Simulation summary

CaCu2Si2 (I4/mmm), (112) surface
functional: BEEF-vdW, on RPBE's structures
BEEF-vdW adsorption energy of COOH: -1.43 eV
ΔE(*COOH) − ΔE(*HCOO) from DFT with BEEF-vdW: 0.72 eV
BEEF-vdW adsorption energy of HCOO: -2.15 eV

eta-Hf3N2(01-18) slab (No. 166)
functional: r2SCAN+rVV10
surface energy σ: 2.50 J/m²

tetragonal zinc aluminum sulfide ZnAl2S4 (No. 82)
functional: the study of doping limits (r2SCAN+rVV10, against HSE06's band edges)
n-type doping limit below the conduction band minimum: 0.61 eV
Fermi-level limit for hole doping, measured upward from the top of the valence band: 1.34 eV

orthorhombic K3PS4 (No. 62)
functional: r2SCAN
elastic shear modulus: 11 GPa
Young's modulus: 27 GPa

monoclinic CrP2O7 (No. 4)
functional: r2SCAN+U
E_f(V_O) at the surface: 0.37 eV

La3Cu3Bi4 (I-43d), interstitial Fe
functional: r2SCAN+rVV10, against HSE06's band edges
donor level below the CBM: 0.28 eV
EA − EV: 0.53 eV
deepest defect transition level, from the nearer of the VBM and CBM: 0.25 eV

trigonal ordered Ba1.5Sr0.5SnO3 (No. 164)
functional: HSE06
HSE06 conduction-band complexity factor: 2.2
me* (HSE06, lightest direction): 0.48 m_0
maximum eigenvalue of the electron effective mass tensor at the HSE06 level: 1.43 m_0
smallest HSE06 direct gap between the first and second conduction bands near the band edge: 1.89 eV
assured n-type complexity factor calculated with the HSE06 hybrid functional: 2.2
assured electron density-of-states effective mass (HSE06): 1.04 m_0

CaY5Ag6 (Cmmm)
functional: r2SCAN
V/N: 23.9 Å3/atom

BaSrMo2O6 (Fm-3m)
functional: r2SCAN
maximum local magnetic moment: 0.80 μB
saturation magnetic polarisation Js: 0.00 T
magnitude of the spin polarization at the Fermi level: 0.00 %
energy change from FM to the most stable non-FM ordering: -111 meV per magnetic atom

monoclinic Ba-Mg-Bi compound Ba3Mg2Bi4(401) slab (No. 12)
functional: r2SCAN+rVV10
work function φ: 3.79 eV

rhombohedral zirconium bromide ZrBr (No. 166)
functional: r2SCAN+rVV10
net spin moment: 0.00 μ_B/atom

SnSO4 (Pnma), (100) surface
functional: band alignment in G0W0 (on r2SCAN's bands)
remark: about 1.7 eV less on a face of like energy; the crystal distorts in a learned potential
E_vac − E_VBM at the G0W0 level: 9.76 eV
electron affinity from one-shot GW: 3.21 eV
G0W0 hole injection barrier from rutile TiO2: 1.59 eV
minimum band offset relative to rutile TiO2 (G0W0): 1.58 eV

ZnC6O8N2·2H2O (C2/c)
functional: HSE06
calculated smallest direct gap: 3.08 eV

tetragonal ordered Hf0.875Zr0.125O2 (No. 119)
functional: r2SCAN0
formation energy from the elements: -3.83 eV atom⁻¹

orthorhombic LiGe2N3 (No. 44)
functional: HSE06
calculated band gap: 3.22 eV
observed: LiGe2N3 (Cmc21): band gap 4.16 eV

La2MgCu2 (P4/mbm), (110) surface
functional: r2SCAN
surface energy σ: 0.99 J/m²